Simulation summary

tetragonal InLiO$_{2}$ (under uniaxial strain of -1% in the [001] direction) was studied in PET-OMAD-S (machine-learned potential) (remark: without LO-TO splitting), where its maximum zone-center phonon frequency (no LO-TO splitting) equals 551 1/cm. MgZnS2 (P-4m2) was studied in r²SCAN, where its theoretical minimum direct band gap equals 3.119 eV. Experiment gives MgO3Ti (R-3) a volume of 10.25 Å³/atom (diffraction). Within PBE, geikielite (MgO$_{3}$Ti) is found to have a volume of 10.7 Å³/atom. cubic CsSnBr3 (Pm-3m) was studied in PBE, where its volume equals 41.2 Å³/atom. Within PET-OMAD-S (machine-learned potential), CdZn$_{2}$ (P6/mmm) (remark: without LO-TO splitting) is found to have a maximum zone-center phonon frequency (no LO-TO splitting) of 181 1/cm. Experiment gives InN (hexagonal, P63mc) a density of 6.89 g/cm³. rocksalt InN (Fm-3m) was studied in r²SCAN, where its density equals 8.482 g/cm3, its average nearest-neighbour interatomic distance equals 2.328 Å, its lattice constant a equals 4.655 Å and its N-site bond length averaged over the 6 nearest neighbours equals 2.328 Å. Within PBEsol, AuH$_{2}$KO$_{2}$ (Pm) (remark: doubtful) is found to have a lattice constant a of 3.053 Å. Within SevenNet-l3i5 (machine-learned potential), HgBi2O6 (P42/mnm) is found to have a volume of 15.0 Å³/atom. Measurements on MnNiSi (Pnma) find a = 5.901, b = 3.606, c = 6.902 Å (on the paper's own axes). MnNiSi (Pnma) was studied in PBE, where its lattice constant a equals 5.831 Å, its b-axis lattice constant equals 3.554 Å and its c lattice constant equals 6.891 Å. Within PBEsol, a two-dimensional structure of MoS$_{2}$ (ε$_{yy}$ = +1.6%, other strain components zero, y in-plane and ⊥ shortest lattice vector) is found to have a frequency of the lowest Γ-point optical mode (negative values denote imaginary frequencies) of 282.5 1/cm. Cl$_{6}$GeK$_{2}$Sn (Pm) ((100) plane strained biaxially by +0.75%) was studied in PBEsol, where its average electron effective mass equals 1.37 m₀. Within PBEsol, FeNi2Ge (P4/mmm) (+2% biaxial strain in the (001) plane) (remark: not the ground state) is found to have a total magnetic moment per atom of 0.60 μB per atom. Ba$_{2}$LaO$_{6}$Ta (Pmm2) was studied in HSE06, where its theoretical minimum direct band gap equals 4.767 eV. La2Y3LuO9 (Cm) (-2% biaxial strain in the (100) plane) was studied in SevenNet-0 (machine-learned potential), where its energy relative to the unstrained structure equals 8.605 meV atom⁻¹ and its average in-plane stress (tensile positive) equals -4.668 GPa. L12 Ag$_{3}$Au (Pm-3m) was studied in PBEsol, where its volume equals 16.7 Å³/atom. GaAlNSb (Pmm2) was studied in r²SCAN (remark: without LO-TO splitting), where its maximum zone-center phonon frequency (no LO-TO splitting) equals 728 1/cm. Within bond-order (force field), Cd3Se2Te (Cmc21) (-2.4% uniaxial strain along [100]) is found to have a frequency of the lowest Γ-point optical mode (negative values denote imaginary frequencies) of 54.76 1/cm. Within RPBE, AlO$_{6}$Sr$_{2}$Ta (P4/mmm) ((001) plane strained biaxially by -1%) is found to have a theoretical bandgap of 1.09 eV. A sheet of SrSnSe2Te was studied in WC, where its mean density of states in a window of roughly ±0.2 eV centred on E$_{F}$ equals 0.987 states/eV per atom. Cu2CdPbO4 (P4mm) was studied in r2SCAN+rVV10, where its mean density of states in a window of roughly ±0.2 eV centred on E$_{F}$ equals 0.268 states/eV per atom. Within optB88-vdW, MoS$_{2}$Se$_{2}$Ta (P3m1) is found to have a mean density of states in a window of roughly ±0.2 eV centred on E$_{F}$ of 0.440 states/eV per atom. Within GW (G₀W₀@PBE), PbFCl-type OSZr (+3% uniaxial deformation along [110], cell otherwise fixed) is found to have a theoretical bandgap of 1.67 eV. Al$_{2}$CS (R3m) (under uniaxial strain of +2% in the [11-20] direction) was studied in GW (G₀W₀@PBEsol), where its theoretical bandgap equals 1.54 eV. Within PBE, MoNb (Cmmm) (P = 8 GPa) is found to have a lattice constant a of 3.191 Å, a b-axis lattice constant of 4.536 Å, a c lattice constant of 4.481 Å, a density of 9.671 g/cm3, an average nearest-neighbour interatomic distance of 2.751 Å and a shortest Nb nearest-neighbour distance of 2.751 Å.